{"formula": "germanium carbide (GeC)", "sg": "P6_3/mmc", "case": "initialized in the NiAs-type phase", "xc": "DFT-r2SCAN", "average DOS within approximately ±0.2 eV of the Fermi level [states/eV per atom]": 0.222, "average Fermi velocity [10⁵ m/s]": 6.817}
{"formula": "PtNi3GeSi3", "sg": "Pm", "case": "+1% (001) biaxial strain", "xc": "MACE-MPA-0 (machine-learned potential)", "cell volume per atom [Å³/atom]": 13.4}
{"formula": "Ti4VC5", "sg": "R-3m", "xc": "GFN1-xTB (tight binding)", "elastic stiffness coefficient c44 [GPa]": 134.4, "Poisson's ratio (Voigt–Reuss–Hill average)": 0.285, "polycrystalline P-wave velocity [km/s]": 9.086, "isotropic aggregate V_S [km/s]": 4.982, "Debye temperature (elastic) [K]": 782.8}
{"formula": "Hf2ZrTiO8", "sg": "P-42m", "case": "-1.5% (001) biaxial strain", "xc": "PET-OMAD-S (machine-learned potential)", "cell volume per atom [Å³/atom]": 10.4}
{"formula": "LiNiGa2", "sg": "Fm-3m", "xc": "DFT-PBEsol", "cell volume per atom [Å³/atom]": 12.4}
{"formula": "WC-type niobium nitride", "xc": "PET-OMat-S (machine-learned potential)", "lowest q = 0 optical phonon frequency ν_opt (minus sign if imaginary) [cm⁻¹]": 522.4}
{"formula": "Sr3ZrTi2O9", "sg": "Cmmm", "xc": "DFT-r2SCAN", "maximum first-shell Ti–neighbour separation r_max [angstrom]": 2.008}
{"formula": "palladium (Pd)", "sg": "Fm-3m", "xc": "DFT-PBEsol", "cell volume per atom [Å³/atom]": 14.7, "experimental value": "volume = 14.75 Å³/atom (diffraction)"}
{"formula": "Li2CdSiSe4", "sg": "I-4", "xc": "PBEsol+D3(BJ)", "electron effective mass [m_0]": 0.26}
{"formula": "spinel zinc indate", "sg": "Fd-3m", "case": "-0.5% (001) biaxial strain", "xc": "HSE06@PBE", "theoretical band gap [eV]": 2.65}
{"formula": "TaNbP2", "sg": "Pc", "case": "-1% (001) biaxial strain", "xc": "PET-OMat-S+D3(BJ) (machine-learned potential)", "remark": "without LO-TO splitting", "highest Γ-point phonon frequency [cm⁻¹]": 427}
{"formula": "Zr2Nb3C2N3", "sg": "Cm", "case": "+4.5% uniaxial strain along [100]", "xc": "DFT-PBE", "theoretical band gap [eV]": 0.00}
{"formula": "Au2HgGeS4", "sg": "I-42m", "xc": "MACE-MPA-0 (machine-learned potential)", "formation energy from the elements [eV per atom]": -0.08}
{"formula": "NiZnSSe", "sg": "Cm", "xc": "MACE-MPA-0 (machine-learned potential)", "bulk modulus K [GPa]": 61}
{"formula": "HfZrTi2O8", "sg": "P2", "xc": "DFT-PBE", "formation energy from the elements [eV per atom]": -3.25}
{"formula": "La2FeAlO6", "sg": "R-3", "xc": "DFT-PBEsol", "remark": "doubtful", "total magnetic moment per atom [μB/atom]": 0.10}
{"formula": "marcasite iron ditelluride", "sg": "Pnnm", "xc": "PET-OMat-S (machine-learned potential)", "remark": "without LO-TO splitting", "highest Γ-point phonon frequency [cm⁻¹]": 257}
{"formula": "Mg6SeTe5", "sg": "Cm", "xc": "PET-MAD-S 1.6 (machine-learned potential)", "VRH shear modulus G [GPa]": 13.92, "Hill Young's modulus E_H [GPa]": 37.12, "Poisson's ratio (Voigt–Reuss–Hill average)": 0.334, "polycrystalline P-wave velocity [km/s]": 3.889, "isotropic aggregate V_S [km/s]": 1.942, "Debye temperature (elastic) [K]": 203.6}
{"formula": "Nb3VO8", "sg": "C2/m", "xc": "SevenNet-l3i5 (machine-learned potential)", "remark": "without LO-TO splitting", "highest Γ-point phonon frequency [cm⁻¹]": 638}
{"formula": "GaBP2", "sg": "R3m", "xc": "DFT-PBE", "formation energy from the elements [eV per atom]": -0.15}
{"formula": "SnSi3O8", "sg": "Fmm2", "case": "4 GPa", "xc": "r2SCAN0", "theoretical band gap [eV]": 6.36}
{"formula": "BaCaZr2O6", "sg": "P4/mmm", "case": "at 8 GPa", "xc": "DFT-PBE", "theoretical minimum vertical band gap [eV]": 3.573}
{"formula": "rock-salt scandium nitride", "sg": "Fm-3m", "case": "-3% (001) biaxial strain", "xc": "PET-OMat-S (machine-learned potential)", "elastic strain energy [meV per atom]": 30.84, "mean in-plane stress (negative in compression) [GPa]": -15.39}
{"formula": "Pt3PdSi4", "sg": "Pm", "case": "fixed Pt3NiSi4 cell", "xc": "DFT-PBE", "theoretical band gap [eV]": 0.00}